Crystal; Symmetry; Functional; Remark; net magnetic moment μ [μB per atom]; experiment
K3LuBr6; R3; r2SCAN+rVV10; -; 0.00; -
L12 Ga₃Sc; -; PBEsol; -; 0.00; -
TiMnCu; P4/nmm; r²SCAN; -; 0.00; -
LiBiSe2; I41/amd; r²SCAN; -; 0.00; -
As2SeS2; Cmc21; r2SCAN+rVV10; -; 0.00; -
Si4HBr; P3m1; optB86b-vdW; -; 0.00; -
monoclinic TiCuBr₄; No. 4; r2SCAN+U+rVV10; the magnetic order is undecided; 0.17; -
hexagonal IrScSi; No. 189; r²SCAN; -; 0.00; -
rhombohedral SnPdF₆; No. 148; PBE; -; 0.00; -
AlPO4; P31; r²SCAN; -; 0.00; -
hexagonal RuScSi; No. 189; PBE; -; 0.00; -
cubic Rh₃CoC; No. 221; r²SCAN; -; 0.00; -
triclinic SbAsCl₅F₃; No. 2; r2SCAN+D4; -; 0.00; -
Mn(OH)Br; P63mc; r2SCAN+rVV10; -; 0.00; -
monoclinic Fe₃Sr₃O₈; No. 8; r2SCAN+U+rVV10; -; 0.29; -
orthorhombic MnLiGe₂O₆; No. 64; r2SCAN+U+rVV10; -; 0.00; -
tetragonal In₂Os₈P; No. 123; r²SCAN; -; 0.00; -
cubic NbCrSr₂O₆; No. 225; r2SCAN+rVV10; -; 0.00; -
rhombohedral Fe₁₇Y₂; -; r²SCAN; -; 2.26; saturation moment per atom 1.737 μB (10 K, neutron powder diffraction)
hexagonal strontium fluoride; No. 189; r2SCAN+rVV10; -; 0.00; -
monoclinic ZrYAs₄; No. 11; r²SCAN; -; 0.00; -
Sr3Hg3Bi4; I-43d; r2SCAN+rVV10; -; 0.00; -
hexagonal MgSrO₂; No. 194; PBE; -; 0.00; -
hexagonal BeCaGe; No. 194; r²SCAN; -; 0.00; -